{"compound": "Zn4Si2O7(OH)2·H2O", "space_group": "Imm2", "method": "HSE", "calculated direct band gap [eV]": 5.42}
{"compound": "Ag2CrO4", "space_group": "Pnma", "system": "on the r2SCAN structure", "method": "r²SCAN0", "calculated direct band gap [eV]": 3.46}
{"compound": "tetragonal CsAuBr3 perovskite", "space_group": "I4/mmm", "method": "r²SCAN, corrected for spin-orbit coupling", "calculated direct band gap [eV]": 0.69, "observed": "band gap = 1.6 eV (optical measurement)"}
{"compound": "S4Sc2Zn thiospinel", "system": "geometry: r2SCAN", "method": "an optimally tuned hybrid with spin-orbit coupling", "calculated direct band gap [eV]": 1.97, "observed": "band gap = 2.07 eV (powder, diffuse reflectance)"}
{"compound": "BaMn2As2", "space_group": "I4/mmm", "method": "HSE06+D3", "calculated direct band gap [eV]": 1.21}
{"compound": "Ba3MgTa2O9 (barium magnesium tantalum oxide)", "space_group": "P-3m1, trigonal", "system": "geometry: r2SCAN", "method": "r²SCAN0", "calculated direct band gap [eV]": 6.15}
{"compound": "trirutile nickel tantalate", "system": "after r2SCAN+U structural relaxation", "method": "LAK", "calculated direct band gap [eV]": 3.18}
{"compound": "HgSO4", "space_group": "Pmn21", "method": "r²SCANh", "calculated direct band gap [eV]": 3.45}